Benchmark for C6H18N2O6S2Zn (C2/c)

Volume
- calculated, r2SCAN+rVV10: 9.32 Å³/atom
- expt.: 9.85 Å³/atom (296 K, diffraction)